DFT results

Q: What does r²SCAN+rVV10 give for ordered Mo0.25W0.75Te2 in Imm2 (under biaxial strain of -1% in the (010) plane)?
A: The atomic volume is 25.4 Å^3/atom.

Q: What does PET-OMAD-S (machine-learned potential) give for NbPt3 in P21/m (at 15 GPa)?
A: The atomic volume is 14.6 Å^3/atom.
As measured, NbPt3 (P21/m) at ambient pressure has a volume of 15.35 Å³/atom (diffraction).